Calculated properties

DFT-LDA run on trigonal V2W4CN5 in P3m1, in the unit cell of Nb4V2CN5 finished: mean density of states in a window of roughly ±0.4 eV centred on E_F = 0.536 states/eV per atom
HSE06 hybrid DFT run on L10 FeNi, shear strain of +2.4% between the [001] and [100] directions (remark: doubtful: it relaxed to a cell whose proportions differ from the given one's by over 8%) finished: mean density of states in a window of roughly ±0.2 eV centred on E_F = 0.272 states/eV per atom, spin polarisation in the vicinity of the Fermi level = -21.50 %, maximum local spin moment = 3.425 Bohr magnetons, strain energy E_s = 1.706 meV per atom, shear stress = 1.965 GPa; vs measured: unstrained FeNi (alloy, Fm-3m): ordered moment = 2.6 μB (for Fe, neutron diffuse scattering)
r2SCAN meta-GGA run on IrCu2 in P-3m1 finished: formation energy = 0.1 eV per atom
HSE06 hybrid DFT run on rhombohedral BiIn2RbI6 in R3 finished: wavenumber of the lowest-lying optical phonon at the Brillouin zone centre (negative if imaginary) = 22.79 cm-1
r2SCAN+D3(BJ)-ATM run on Li2LaAlO4 in I-42m finished: V/N = 11 Å³ per atom
PET-OMat-S (machine-learned potential) run on monoclinic Ga2InScN4 in Cm finished: formation energy = -0.4 eV per atom
r2SCAN+SOC run on orthorhombic RhMoTa6 in Cmmm, in the unit cell of V6MoRh finished: mean density of states in a window of roughly ±0.2 eV centred on E_F = 0.435 states/eV per atom
DFT (PBEsol) run on rhombohedral Bi2IrLiO6 in R3 finished: formation energy = -1.2 eV per atom